First-principles data

When HfNb2N3 in I4/mmm (+1% uniaxial strain along [001]) is calculated with PBEsol, the density of states within about 0.2 eV of the Fermi level is 0.364 states/eV per atom, the energy relative to the unstrained cell is 1.682 meV/atom and the uniaxial stress, positive in tension is 5.192 GPa.

When Al4NPAs2 in Pmm2 is calculated with LDA, the density of states within about 0.2 eV of the Fermi level is 0.174 states/eV per atom.

When monoclinic Pb₈Se₇Te in C2/m (+1% biaxial strain in the (100) plane) is calculated with MACE-MPA-0 (machine-learned potential), the energy relative to the unstrained cell is 1.123 meV/atom and the mean in-plane stress, positive in tension is 0.580 GPa.

When hexagonal tantalum phosphide in P6̄m2 is calculated with LDA (VWN), the calculated band gap is 0.00 eV. Experimentally, TaP (I41md) has a band gap of 0 eV (metallic, no gap).

When tetragonal Cu₂CaSrO₄ in P4/mmm is calculated with PBEsol, the volume is 12.2 Å³/atom.

When a two-dimensional crystal of NiCoBr₄ (+2.25% biaxial strain in its plane) is calculated with PBE (remark: doubtful), the energy relative to the unstrained cell is 6.286 meV/atom.

When tetragonal SnNiSrH in P4/nmm (-2.4% biaxial strain in the (100) plane) is calculated with PET-OMat-S (machine-learned potential), the energy relative to the unstrained cell is 5.042 meV/atom and the mean in-plane stress, positive in tension is -1.716 GPa.

When orthorhombic NiFeB₂ in Amm2 (+2% uniaxial strain along [010]) is calculated with PBEsol, the volume is 7.8 Å³/atom.

When monoclinic cadmium metastannate in Cm is calculated with SCAN (remark: doubtful: it includes the strain energy of another functional's geometry), the formation energy is -1.55 eV/atom.

When fcc silver (+1% uniaxial strain along [001]) is calculated with PET-OMat-S (machine-learned potential), the volume is 17.9 Å³/atom. As measured, unstrained Ag (Fm-3m) has a volume of 17.06 Å³/atom (diffraction).

We ran HSE06@PBE on BaSrGa4Te8 in C2 (+0.75% uniaxial strain along [001]) and found that its calculated smallest direct gap is 1.261 eV.

When trigonal ReMoW₂Se₈ in P3m1 (-2.25% biaxial strain in the (10-10) plane) is calculated with PBE+D3(BJ), the magnetic moment is 0.00 μB/atom.

We ran MACE-MPA-0 (machine-learned potential) on orthorhombic PbSr in Cmcm (-1% uniaxial strain along [100]) and found that its volume is 37.0 Å³/atom. In the lab, unstrained PbSr (Cmcm) shows a volume of 35.66 Å³/atom (diffraction).

We ran optB88-vdW on monoclinic W₂Se₃S in Cm (-1.5% biaxial strain in the (100) plane) and found that its volume is 20.3 Å³/atom.

When GeBiSbSe4 in R3m is calculated with rVV10, the calculated smallest direct gap is 0.424 eV.

We ran SevenNet-l3i5+D3(BJ) (machine-learned potential) on tetragonal La₂CH₂ in I4̄m2 and found that its volume is 26.3 Å³/atom.